According to r²SCAN, Ba$_{2}$Pd$_{3}$Y [Cmcm] has a mean atomic volume of 28.0 Å³/atom.
According to r²SCAN, AlFeRuTa [F-43m] has a mean atomic volume of 13.7 Å³/atom.
According to r²SCAN, BaN$_{5}$O$_{3}$Ti$_{5}$Zr [I4/mmm] has a mean atomic volume of 11.6 Å³/atom.
According to r2SCAN+rVV10, Ni$_{4}$Sr$_{3}$ [P31m] has a mean atomic volume of 25.9 Å³/atom.
At the r²SCAN level, S$_{32}$V$_{17}$ [P-3m1] shows a mean atomic volume of 18.1 Å³/atom.
According to r²SCAN, B$_{48}$Li$_{9}$Na$_{2}$Ti$_{19}$W [P6mm] has a mean atomic volume of 10.1 Å³/atom.
According to r²SCAN, Pt15TcPS15 [P1] has a mean atomic volume of 17.1 Å³/atom.
According to r²SCAN, Be$_{11}$Ga$_{2}$Pd$_{13}$ [P4/mmm] has a mean atomic volume of 11.6 Å³/atom.
At the r²SCAN level, ThNi2Si2 [I4/mmm] shows a mean atomic volume of 15.8 Å³/atom. Experiment gives it a volume of 15.87 Å³/atom (diffraction).
According to r²SCAN, B$_{2}$MoO$_{6}$ [C2] has a mean atomic volume of 12.5 Å³/atom.
At the HSE level, MgMn$_{4}$Nb$_{4}$O$_{24}$Ta$_{4}$ [P1] shows a mean atomic volume of 11.9 Å³/atom.
At the r2SCAN+rVV10 level, Sr4MgSiTe2Se [P4/nmm] shows a mean atomic volume of 32.0 Å³/atom.